## tetragonal BaLaNiRuO6 (I-4, No. 82)
r2SCAN meta-GGA results
lattice constant a: 5.581 Å
c-axis length: 8.030 Å
ρ: 7.063 g/cc
average nearest-neighbour interatomic distance: 2.098 Å

## A15 Mo
DFT (PBEsol) results
lattice constant a: 4.992 Å
ρ: 10.25 g/cc
average nearest-neighbour interatomic distance: 2.569 Å
expt.: Mo (cubic, Im-3m): density = 10.2 g/cm³

## tetragonal K2LiScBr6 (P4/mbm, No. 127)
PET-OMat-S+D3(BJ) (machine-learned potential) results
maximum zone-centre phonon frequency ω_max of the modelled cell: 295.2 cm-1
relative energy E_rel (reference: I4/m ordering): 50.20 meV atom⁻¹

## tetragonal La12Sn3Al (P4/mmm, No. 123)
PET-OMat-S (machine-learned potential) results
Voigt–Reuss–Hill shear modulus: 20.32 GPa
Young's modulus (Voigt–Reuss–Hill average): 52.28 GPa
elastic constant C11: 57.60 GPa
elastic constant C12: 31.82 GPa
elastic constant C13: 32.28 GPa
elastic constant C33: 58.87 GPa

## FeSnPb (Ima2)
HSE06 hybrid DFT results
computed energy band gap: 0.00 eV

## trigonal CsAlAsH (P3m1, No. 156)
TM results
CBM effective mass: 0.43 m_0

## tetragonal AlCoNi2C (P4/mmm, No. 123)
DFT (PBEsol) results
atomic volume: 10.3 Å³ per atom

## hexagonal HgTe (P63/mmc, No. 194)
AM05 results
remark: doubtful: it relaxed to a cell whose proportions differ from the given one's by over 8%
electronic density of states near the Fermi level (within about 0.2 eV): 0.487 states/eV per atom
Fermi-surface average of vF: 2.299 10⁵ m/s

## C18H4Cl4N4S4 (P-1), at 1 GPa
PET-MAD-S 1.6+D3(BJ) (machine-learned potential) results
atomic volume: 12.7 Å³ per atom
expt.: C18H4Cl4N4S4 (P-1) at ambient pressure: volume = 13.47 Å³/atom (93 K, diffraction)

## RbMnBiCl6 (P312)
DFT-LDA results
magnetic moment: 0.56 μB/atom

## YGeTaO6 (P312), -2% biaxial strain in the (0001) plane
HSE06 hybrid DFT results
computed energy band gap: 5.40 eV

## orthorhombic Y4AuAsSe2 (Cmmm, No. 65)
BEEF-vdW results
electronic density of states near the Fermi level (within about 0.4 eV): 0.529 states/eV per atom

## La2Ru2Al2C (C2/m)
v2-sregTM results
computed energy band gap: 0.00 eV

## Si4GeSn3 (P3m1), +0.8% biaxial strain in the (0001) plane
r²SCAN+D3(BJ) results
atomic volume: 25.9 Å³ per atom

## MgAu8 (I4/mmm), on the lattice of MgPt8
DFT (PBEsol) results
electronic density of states near the Fermi level (within about 0.2 eV): 0.293 states/eV per atom

## HfSe2I2 (P-1)
r²SCAN+D3(BJ) results
ΔEf: -1.12 eV/atom

## tetragonal HfGeO4 (I-4m2, No. 119)
SevenNet-l3i5+D3(BJ) (machine-learned potential) results
elastic constant C44: 42.05 GPa
polycrystalline Poisson's ratio ν (Hill average): 0.357
polycrystalline longitudinal elastic wave velocity vl: 5.951 km/s
transverse wave speed cT in a polycrystalline solid: 2.804 km/s
ΘD (elastic): 405.2 K

## orthorhombic Na2CuSbS4 (Amm2, No. 38), under biaxial strain of -1.5% in the (001) plane
vdW-DF2 results
remark: doubtful
electronic density of states near the Fermi level (within about 0.2 eV): 0.686 states/eV per atom

## rhombohedral Mo3W3Si2 (R32, No. 155), under biaxial strain of +1% in the (0001) plane
SevenNet-l3i5 (machine-learned potential) results
atomic volume: 15.3 Å³ per atom

## FeIr2Ga3 (P4/mmm)
vdW-DF2 results
electronic density of states near the Fermi level (within about 0.2 eV): 0.465 states/eV per atom

## tetragonal Cu2MoTe4 (I-42m, No. 121)
r²SCAN+rVV10 results
lowest Γ-point phonon frequency excluding acoustic modes (imaginary reported as negative): 61.47 cm-1

## rhombohedral BaCoZnAl (R3m, No. 160), under biaxial strain of +3% in the (11-20) plane
CHGNet 0.3.0 (machine-learned potential) results
strain energy Es: 8.141 meV atom⁻¹
mean in-plane stress σ∥ (positive = tensile): 1.892 GPa

## cubic TaRuCoGa (F-43m, No. 216), under biaxial strain of +1% in the (111) plane
DFT-LDA results
computed energy band gap: 0.00 eV

## BaScRhO6 (P-31c), -3% biaxial strain in the (0001) plane
BEEF-vdW results
remark: doubtful: the average over energy may be far from the value at the Fermi level itself, and can even change the other way
electronic density of states near the Fermi level (within about 0.4 eV): 0.619 states/eV per atom
near-EF spin polarization: 24.67 %

## Pt7Pd2 (P-62m)
r2SCAN meta-GGA results
atomic volume: 15.4 Å³ per atom

## CaGeTe2 (P4/mmm)
PET-OMAD-S (machine-learned potential) results
remark: without LO-TO splitting
highest Γ-point phonon frequency: 204 cm-1

## CsCd4Bi3 (P4/mmm), -1.2% uniaxial strain along [110]
DFT (PBEsol) results
atomic volume: 32.5 Å³ per atom

## orthorhombic Mg5Cu3 (Cmmm, No. 65)
DFT (PBEsol) results
atomic volume: 16.6 Å³ per atom

## tetragonal Zr2IrNi3Si4 (P-4m2, No. 115), biaxially strained by +1% in the (001) plane, cell otherwise fixed
r2SCAN meta-GGA results
average nearest-neighbour interatomic distance: 2.403 Å
minimum distance from Zr to its nearest neighbors: 2.961 Å
largest Zr–ligand distance in the first coordination shell: 3.409 Å

## Pb4Cd2Te5Se (C2/m), -2% biaxial strain in the (001) plane
r2SCAN meta-GGA results
largest Pb–ligand distance in the first coordination shell: 3.316 Å
ε⊥ (normal to the (001) plane): 2.044 %

## orthorhombic RuB (Immm, No. 71)
HSE06 hybrid DFT results
atomic volume: 10.0 Å³ per atom

## monoclinic Cu2SnTe3 (Cc, No. 9), -1% [001] uniaxial strain
r2SCAN meta-GGA results
lattice constant a: 7.494 Å
lattice constant b: 13.02 Å
c-axis length: 7.440 Å
ρ: 6.083 g/cc
average nearest-neighbour interatomic distance: 2.603 Å
minimum distance from Te to its nearest neighbors: 2.560 Å
expt.: unstrained Cu2SnTe3 (cubic, F-43m): density = 6.29 g/cm³ (X-ray density from lattice parameters)